First-principles data

[r²SCAN] Ta4Nb4Ru (C2/m): volume = 17.4 Å3/atom
[GGA-PBEsol] Ca2InN (Cmcm, #63): volume = 21.3 Å3/atom; vs experiment: volume 22.16 Å³/atom (diffraction)
[GGA-PBEsol] BaHf(BO3)2 (R-3c, #167): volume = 12.9 Å3/atom; vs experiment: BaHf(BO3)2 (R3c): volume 13.00 Å³/atom (295 K, diffraction)
[r²SCAN] HfCu5Al7 (Imm2, #44): volume = 14.1 Å3/atom
[r²SCAN+rVV10] Ca5Sb2Te2 (Cmce, #64): volume = 31.1 Å3/atom
[r²SCAN] CeNiB4 (I4/mmm, #139): volume = 10.3 Å3/atom
[r²SCAN+rVV10] Li2Tl2SnTe4 (P42/mcm, #132): volume = 33.0 Å3/atom
[r²SCAN] Nd2W2C3 (C2/m, #12): volume = 15.9 Å3/atom
[r²SCANh] Be8HgCd7Si16As32 (I-4, #82): volume = 21.2 Å3/atom
[r²SCANh] Ca7HgNb16O32 (Cm, #8): volume = 12.5 Å3/atom
[r²SCAN+U] Fe3BO6 (Pnma): volume = 9.6 Å3/atom; vs experiment: volume 9.57 Å³/atom (diffraction)
[r²SCAN] Sc4GeS2 (R-3m, #166): volume = 20.1 Å3/atom
[r²SCAN] Ti4As3 (I-43d, #220): volume = 16.1 Å3/atom
[r²SCAN0] Bi2Si3O9 (P63/m, #176): volume = 13.6 Å3/atom
[HSE] BaAl4Sb2O12 (I4/m, #87): volume = 11.2 Å3/atom
[r²SCAN] SrMg15B144N16 (R3m): volume = 7.9 Å3/atom